Simulation summary

At the AM05 level, a substitutional Ta impurity at the Ca site in La2MgCa [P4/mmm, tetragonal] (1 in 8) shows a density of states within about 0.4 eV of the Fermi level of 1.277 states/eV per atom.
At the PBEsol+D3(BJ) level, a substitutional Ga impurity at the Zn site in ZnBeS2 [I-42d, tetragonal] (1 in 8) (remark: doubtful) shows a net spin moment of the cell of 0.100 μB and a largest spin moment on one atom of 0.025 μB.
At the PET-OMat-S (machine-learned potential) level, a neutral vacant Ni site in Ni2PdSi2 [P4/mbm, tetragonal] (30-atom cell, from the pure elements) shows a defect formation energy of 1.2 eV.
According to OFR2, a substitutional Sb impurity at the Bi site in BiAu7 [Fm-3m, cubic] (1 in 4) (remark: doubtful: it includes the strain energy of another functional's geometry) has a substitution energy of -0.2 eV.
At the r²SCAN+SOC level, the (1 0 1) AlZn4La5 surface [P4/mmm, tetragonal] (10.9 Å film) shows a density of states within about 0.2 eV of the Fermi level of 0.892 states/eV per atom.
At the HSEsol level, the (1 0 0) Cs3H2F surface [I4/mmm, tetragonal] (10.8 Å film) (remark: doubtful: it includes the strain energy of another functional's geometry) shows a surface energy of 0.2 J/m2.
At the HISS+SOC level, a neutral Sb-on-Al antisite (next to 1 P and 3 Sb) in Al5P2Sb3 [Imm2] (30-atom cell) shows a calculated widest gap near the Fermi level of 0.430 eV and a calculated gap between filled and empty levels of 0.430 eV.
At the r2SCAN meta-GGA level, the (1 0 0) SnIn3 surface [I4/mmm, tetragonal] (9.4 Å film) shows a calculated band gap of 0.0 eV.
At the r2SCAN meta-GGA level, a neutral C vacancy in Zr2PbC [P63/mmc] (32-atom cell) shows a mean outward shift of the defect site's first shell of neighbours of 0.074 Å and a largest shift of a host atom of 0.075 Å.
According to DFT (PBEsol), Lu substituting for Ti in baddeleyite-type TiO2 [P21/c] (1 in 8) has a lattice constant a of 4.863 Å, a lattice constant b of 4.917 Å, a lattice constant c of 5.066 Å, a mean distance from the doped site to its 7 nearest neighbours of 2.177 Å and a change in volume per atom of 4.193 %.
At the r2SCAN meta-GGA level, a substitutional S impurity at the P site in aluminium phosphide [P42/mnm, tetragonal] (1 in 32) shows a lattice constant a of 6.638 Å, a lattice constant c of 3.898 Å, a mean distance from the doped site to its 4 nearest neighbours of 2.431 Å and a change in volume per atom of -0.134 %.
According to DFT-LDA, a substitutional Mn impurity at the Fe site in iron trifluoride [I41/amd, tetragonal] (1 in 8) has a net spin moment of the cell of 1 μB and a largest spin moment on one atom of 4.193 μB.
At the r2SCAN meta-GGA level, a neutral vacant Ag site (site 2 of 5) in SnGa3Ag12 [P4/mmm, tetragonal] (32-atom cell) shows a mean outward shift of the defect site's first shell of neighbours of -0.032 Å and a largest shift of a host atom of 0.055 Å.
At the r2SCAN meta-GGA level, a (0 0 1) slab of strontium chromate(VI) [I41/a, tetragonal] (6.1 Å film) shows an ionization energy of 7.3 eV.
According to HSE06 hybrid DFT, the (0 1 0) HgCdMgTe3 surface [Cm, monoclinic] (9.2 Å film) has a mean distance to the nearest neighbour of 2.768 Å, a distance between the film's outermost nuclei of 7.429 Å and a shortest distance between two atoms of 2.744 Å.
At the r2SCAN meta-GGA level, Rh5Ge3 [Pbam] shows a lattice constant a of 5.480 Å, a lattice constant b of 10.49 Å, a lattice constant c of 3.947 Å, a density of 10.72 g/cm³, a mean distance to the nearest neighbour of 2.430 Å and a shortest distance between two atoms of 2.398 Å. As measured, it has a = 5.42, b = 10.32, c = 3.96 Å (cell quoted from ICSD 42776, on the paper's own axes) and a density of 10.6 g/cm³ (orthorhombic, pycnometry).
According to optB88-vdW, Al8Rh2NiCoIr2 [Imm2, orthorhombic] has a calculated band gap of 0.0 eV.
At the DFT-LDA level, the (100) surface of Ni6SnTeSe [I4mm] (5.6 Å film) (remark: doubtful: it includes the strain energy of another functional's geometry) shows a surface energy of 1.2 J/m2.
At the r²SCAN+SOC level, the (10-10) surface of BaCu2Si [P63/mmc] (7.2 Å film) (remark: doubtful) shows a density of states within about 0.2 eV of the Fermi level of 0.273 states/eV per atom.
According to DFT (PBEsol), the (11-20) InHf6N surface [R-3, rhombohedral] (4.2 Å film) has a density of states within about 0.2 eV of the Fermi level of 1.110 states/eV per atom.
According to r2SCAN meta-GGA, a (100) film of HfPtPd2 (about 10 Å thick ({110} on the underlying tetragonal axes), with Ag for the outermost Pd) has a work function of 4.5 eV.
According to r2SCAN meta-GGA, the (1 0 0) NiW2P3 surface [C2/m, monoclinic] (18.2 Å film) has a surface energy of 2.0 J/m2.
According to DFT (PBEsol), SrRbCl2Br [P4/mbm, tetragonal] has a lowest optical phonon at the zone centre (negative if imaginary) of 22.89 cm⁻¹, a mean electronic relative permittivity of 2.719, a long-wavelength refractive index (mean over directions) of 1.649 and a birefringence (extraordinary less ordinary index) of 0.030.
At the HSE06 hybrid DFT level, Ti5In2Bi [I4/mmm] shows a density of states within about 0.2 eV of the Fermi level of 0.597 states/eV per atom.
At the optB88-vdW level, a neutral Mo-on-W antisite defect (site 2 of 3) in Mo6W5Ta [Immm, orthorhombic] (24-atom cell, from the pure elements) (remark: doubtful: it includes the strain energy of another functional's geometry) shows a defect formation energy of 0.0 eV.
At the N12 level, a substitutional Sb impurity at the Ge site (next to 6 Co and 3 Ti) in CoTiGe [P31m, trigonal] (1 in 9) (remark: doubtful: the cells may be in different spin or electronic states, so their differences needn't come from the stated change) shows a density of states within about 0.4 eV of the Fermi level of 0.819 states/eV per atom, a spin polarisation near the Fermi level of -0.18 %, a net spin moment of the cell of 0.203 μB and a largest spin moment on one atom of 0.299 μB.
At the DFT (PBEsol) level, the (10-10) PdCo surface [P-3m1, trigonal] (9.1 Å film) shows a calculated band gap of 0.0 eV. In the lab, bulk Pd0.5Co0.5 (alloy) shows a band gap of 0 eV (metallic, no gap).
At the HSE06 hybrid DFT level, a substitutional Hg impurity at the Li site in antifluorite lithia (1 in 32) shows a calculated widest gap near the Fermi level of 2.720 eV, a calculated gap between filled and empty levels of 1.341 eV, a net spin moment of the cell of 1 μB and a largest spin moment on one atom of 0.159 μB. When undoped Li2O (Fm-3m) is measured, the band gap is 8.0 eV (single crystal).
At the r2SCAN meta-GGA level, a substitutional Au impurity at the Pd site in PdRb2H4 [P42/mnm, tetragonal] (1 in 8) shows a net spin moment of the cell of 1 μB and a largest spin moment on one atom of 0.029 μB.
According to HSE06 hybrid DFT, the (110) surface of Pd5Ni [P4/mmm] (7.7 Å film) has a work function of 4.9 eV.
At the DFT-LDA level, a neutral Rh vacancy in layered LiRhO2 [R-3m] (28-atom cell) shows a net spin moment of the cell of 3 μB and a largest spin moment on one atom of 0.242 μB.
According to r2SCAN meta-GGA, a substitutional Au impurity at the In site in chalcopyrite silver indium ditelluride (1 in 8) has a substitution energy of 1.8 eV.